Calculations on lutetium chloride (space group P6_3/m) with rev-vdW-DF2 yield a theoretical bandgap of 3.77 eV.

With GW (G0W0@PBE), we obtain for magnesium fluoride (space group Imma) (relaxed from Imma) a theoretical bandgap of 11.00 eV. Experimentally, MgF2 (P42/mnm) has a band gap of 12.0 eV.

With PBEsol, we obtain for InGa2N2Sb (space group Imm2) (-1% isotropic strain within the (001) plane) a near-Fermi-level density of states (DOS, window half-width ≈ 0.2 eV) of 0.175 states/eV per atom and an average in-plane stress (tensile positive) of -1.549 GPa.

With PBEsol, we obtain for InBN2 (space group Cm) (under uniaxial strain of +3% in the [010] direction) an E_strained − E_unstrained of 14.23 meV/atom and an axial stress under uniaxial loading (tensile positive) of 13.39 GPa.

With r2SCAN, we obtain for Pb2CGe (space group Cm) a formation enthalpy of 0.87 eV per atom.

With PBE, we obtain for an isolated sheet of tungsten dioxide an electron affinity (EA) of 5.02 eV.

Calculations on YScInN3 (space group P3m1) with PET-MAD-S 1.6 (machine-learned potential) yield an elastic modulus C44 of 88.69 GPa.

With r2SCAN, we obtain for Au2Ge (space group Fd-3m) a crystal density of 13.13 g cm⁻³, a mean nearest-neighbour distance of 2.911 Å, an a-axis lattice constant of 7.786 Å and a ⟨d⟩ from the Ge site to its 16 NNs of 3.264 Å.

With r2SCAN+rVV10, we obtain for Ca2BiTaO6 (space group P2_1/c) a cell volume per atom of 13.8 Å³ per atom.

Calculations on HfTi3Si2Ge2 (space group Pm) with LDA yield a cell volume per atom of 15.4 Å³ per atom.

Calculations on PdNi2 (space group P-3m1) with SevenNet-l3i5 (machine-learned potential) yield an elastic modulus C44 of 54.02 GPa, a νH of 0.336, a longitudinal sound velocity vl (polycrystalline) of 5.153 km s⁻¹, a S-wave velocity of the polycrystalline material of 2.563 km s⁻¹ and a Debye characteristic temperature from elastic data of 367.3 K.

Calculations on InBPAs (space group P-4m2) with PBEsol (remark: doubtful) yield a near-Fermi-level density of states (DOS, window half-width ≈ 0.2 eV) of 0.094 states/eV per atom.

Calculations on CsGe (space group Cmcm) with SevenNet-0 (machine-learned potential) yield a formation enthalpy of -0.18 eV per atom.

With WC, we obtain for Co6PtNi (space group P-6m2) (+2% uniaxial strain along [11-20]) a near-Fermi-level density of states (DOS, window half-width ≈ 0.2 eV) of 0.689 states/eV per atom, a spin polarisation near the Fermi level of -49.69 % and a maximum local spin moment of 1.740 Bohr magnetons.

Calculations on KLaTiO4 (space group P4/nmm) (-1.6% biaxial strain in the (001) plane) with PBEsol yield a cell volume per atom of 13.8 Å³ per atom. Experimentally, unstrained KLaTiO4 (P4/nmm) has a volume of 14.20 Å³/atom (298 K, diffraction).

With PBE, we obtain for HfTa2NbN4 (space group Cmmm) (under 4.5 GPa) a cell volume per atom of 10.8 Å³ per atom.